## AsPO₄ (P2₁/m)
r²SCAN+rVV10 shifted to the HSE06 gap results
onset of direct absorption at 1 per μm: 6.28 eV
calculated onset above band gap: 0.15 eV
onset of direct absorption at 10 per μm: 6.53 eV
direct absorption at 589 nm: 0.00 per μm
efficiency of an ideal solar cell 0.5 μm thick by direct absorption: 0.0 %

## CaCl₂·2H₂O (Pbcn)
r²SCAN+rVV10 results
mean electron mass: 0.47 m_e

## Ti-Rh-Pd compound Ti₃Rh₅Pd (P6₃/mcm)
r2SCAN results
plasma frequency: 3.03 eV
rms Fermi velocity: 2.79 ×10⁵ m/s
resistivity times mean free path: 16.3 ×10⁻¹⁶ Ω m²
lowest plasma frequency: 2.63 eV
highest plasma frequency: 3.70 eV
resistivity times mean free path along best axis: 10.3 ×10⁻¹⁶ Ω m²

## Ba-Pd-Cu-Sn compound Ba₂PdCu₃Sn₄ (P4̄m2)
r2SCAN results
reflectance (450 nm): 40 %
reflectance (550 nm): 46 %
reflectance (633 nm): 62 %
reflectance (650 nm): 64 %

## Y-Mg-Al compound YMg₂Al₆ (P6/mmm)
r2SCAN results
colour CIELAB (L*): 88
colour CIELAB (a*): 0.00
colour CIELAB (b*): -1
colour CIELAB (C*): 1

## SnVSbO6 (P-31c)
r²SCAN+U results
energy above hull: 81 meV/atom
density: 6.38 g/cm³
formation energy with spin-orbit coupling: -1.963 eV/atom

## Mg-Pt-Ga compound Mg₂Pt₄Ga₃ (Cmce)
r2SCAN results
electrons per atom (filled shells, Pt 5d): 9.1
band centre from the Fermi level (filled shells, Pt 5d): -3.65 eV
electrons per atom (filled shells, Ga 4s): 1.2
band centre from the Fermi level (filled shells, Ga 4s): -7.44 eV
electrons per atom (filled shells, Ga 4p): 2.4
band centre from the Fermi level (filled shells, Ga 4p): -4.19 eV

## K₃TbSi₃O₁₀H₂ (Pnma)
r2SCAN results
volume: 14 Å³/atom
measured: volume = 13.91 Å³/atom (180 K, diffraction)

## CsHg2AuCl8 (P-1)
r²SCAN+rVV10 results
electrons per atom (filled shells, Cs 5p): 6.0
band centre from the valence band top (filled shells, Cs 5p): -6.34 eV
electrons per atom (filled shells, Hg 5d): 9.9
band centre from the valence band top (filled shells, Hg 5d): -5.43 eV
electrons per atom (filled shells, Au 5d): 9.0
band centre from the valence band top (filled shells, Au 5d): -3.53 eV

## Hg2AsCl (Pmma)
r²SCAN+rVV10 results
electrons per atom (filled shells, Hg 5d): 9.9
band centre from the valence band top (filled shells, Hg 5d): -6.17 eV
electrons per atom (filled shells, As 4s): 1.8
band centre from the valence band top (filled shells, As 4s): -10.47 eV
electrons per atom (filled shells, As 4p): 4.1
band centre from the valence band top (filled shells, As 4p): -2.10 eV

## strontium zinc bismuth arsenide Sr₂ZnBiAs (P2₁/m)
r²SCAN+rVV10 results
quadrupole coupling size (Bi): 177 MHz
highest NQR line (Bi): 26.9 MHz
field gradient Vzz (As): 9.27 ×10²¹ V/m²
field gradient's asymmetry (As): 0.91
quadrupole coupling size (As): 69.7 MHz
highest NQR line (As): 39.3 MHz

## La-Zn-In compound La₂Zn₂In (Cmmm)
r2SCAN results
mean Bader basin volume (La): 25.1 Å³
mean Bader basin volume (Zn): 22.6 Å³
mean Bader basin volume (In): 34.0 Å³

## manganese nickel antimonide MnNi₉Sb₂ (P4/mmm)
r2SCAN results
magnetisation: 0.49 T
spin polarisation at Fermi level: 5 %

## Y-Au-In compound Y₄Au₃In (P4/mmm)
r2SCAN results
electrons per atom (filled shells, In 5p): 2.7
band centre from the Fermi level (filled shells, In 5p): -1.99 eV

## Sr2MgIr4Ga3 (P-4m2)
r2SCAN results
colour CIELAB (L*): 79
colour CIELAB (a*): -1
colour CIELAB (b*): 2
colour CIELAB (C*): 2

## silver copper fluoride Ag₂CuF₄ (Cmmm)
r2SCAN results
net moment: 0.1 μB/atom